Q: What does PBEsol give for orthorhombic Ta3VO10 (Amm2, orthorhombic) ([001], [100] shear strain component = +4.5%) (remark: doubtful)?
A: The conduction-band effective mass is 1.48 m0.

Task: estimate the RPBE result for monoclinic YInAl2N4 (P2/m, monoclinic) (remark: doubtful: it includes the strain energy of another functional's geometry).
Answer: enthalpy of formation -0.6 eV atom⁻¹

Q: What does PBE give for orthorhombic ZnGeO2 (Cmc2_1, orthorhombic)?
A: The cell parameter a is 4.344 Å, the lattice parameter b is 4.827 Å, the unit-cell parameter c is 9.355 Å, the ρ is 5.757 g/cm³ and the mean nearest-neighbour (NN) spacing is 1.911 Å.

Task: estimate the WC result for tetragonal NaBe2Ge2 (P4/nmm, tetragonal).
Answer: enthalpy of formation 0.0 eV atom⁻¹

Q: What does PBEsol give for monoclinic H2CuSiO4 (Pm, monoclinic)?
A: The mean bond length between the Cu site and its 14 nearest neighbours is 2.439 Å.

Q: What does PBE0 give for cubic strontium titanate (Pm-3m, cubic) (pressurized to 4 GPa)?
A: The theoretical band gap is 4.1 eV.
As measured, SrTiO3 (Pm-3m) at ambient pressure has a band gap of 3.2 eV (bulk).

Task: estimate the MS2 result for Zr2TaN3 (P-3m1).
Answer: mean density of states in a window of roughly ±0.2 eV centred on EF 0.368 states/eV per atom

Task: estimate the PBEsol result for trigonal Al3P2As (P3m1, trigonal).
Answer: vt (polycrystal) 3.922 km/s and Debye temperature from elastic wave velocities 469.3 K

Task: estimate the LDA result for Ca2Mg4AsBi3 (P3m1) (remark: doubtful: it includes the strain energy of another functional's geometry).
Answer: enthalpy of formation -0.7 eV atom⁻¹

Task: estimate the PBEsol result for cubic Si4Ge3C (P-43m, cubic).
Answer: volume 18 Å^3/atom

Q: What does PET-OMAD-S (machine-learned potential) give for hexagonal BaTaTe3 (P6_3/mmc, hexagonal) (remark: without LO-TO splitting)?
A: The top zone-centre optical mode is 170 cm^-1.

Task: estimate the PBE result for monoclinic Hf3TiS8 (P2/m, monoclinic) (remark: doubtful).
Answer: conduction-band effective mass 0.59 m0

Q: What does rVV10 give for rhombohedral PbSiP2 (R3m, rhombohedral) (in the PbSiAs2 lattice)?
A: The theoretical direct gap Eg,dir is 0.231 eV.

Task: estimate the GFN1-xTB (tight binding) result for a two-dimensional crystal of niobium disulfide (isotropic in-plane strain of +2%).
Answer: DOS(EF) 2.061 states/eV per atom, strain-induced change in total energy 6.851 meV per atom and average in-plane stress (tensile positive) 1.581 N/m

Task: estimate the WC result for tetragonal CsRbSCl6 (P4_2/mmc, tetragonal) (remark: doubtful).
Answer: hole effective mass (harmonic mean over directions) 2.039 m0

Q: What does HSE06@PBE give for alpha-gallium oxide (uniaxial [0001] strain of +2%, laterally clamped)?
A: The theoretical band gap is 4.2 eV.
In the lab, unstrained Ga2O3 (α, corundum, R-3c) shows a band gap of 5.1 eV.

Task: estimate the PET-OMat-S (machine-learned potential) result for rutile tin dioxide (pressurized to 5 GPa) (remark: without LO-TO splitting).
Answer: top zone-centre optical mode 738 cm^-1
In the lab, SnO2 (P42/mnm) at ambient pressure shows a highest zone-centre phonon of 781 cm⁻¹ (Raman).

Task: estimate the r2SCAN result for orthorhombic HfIr3Rh3As4 (Amm2, orthorhombic) (remark: doubtful: it includes the strain energy of another functional's geometry).
Answer: enthalpy of formation -0.4 eV atom⁻¹

Q: What does HSE06 give for tetragonal Pb3Ti2SnO9 (P4mm, tetragonal)?
A: The theoretical band gap is 2.9 eV.

Q: What does r²SCAN+SOC give for monoclinic In2Ga3As5 (C2, monoclinic)?
A: The K0 is 66 GPa.

Q: What does rev-vdW-DF2 give for CrBr3 (R-3) (-1.5% uniaxial strain along [1-100], other dimensions held)?
A: The mean nearest-neighbour (NN) spacing is 2.496 Å, the shortest Br–neighbor distance in the first coordination shell is 2.495 Å and the longest Br bond length in the first coordination shell is 2.504 Å.

Task: estimate the PBE result for cubic ZnCd3O4 (P-43m, cubic) ((111) plane strained biaxially by -0.5%).
Answer: volume 16 Å^3/atom

Task: estimate the PBE result for monoclinic Ti2CoPtSi2 (P2_1/m, monoclinic) (uniaxial strain ε = +2.4% along [100]).
Answer: theoretical band gap 0.0 eV

Q: What does PBEsol give for rhombohedral ZnRuAs2 (R3m, rhombohedral)?
A: The mean density of states in a window of roughly ±0.2 eV centred on EF is 0.741 states/eV per atom and the mean magnitude of the group velocity on the Fermi surface is 3.751 10⁵ m/s.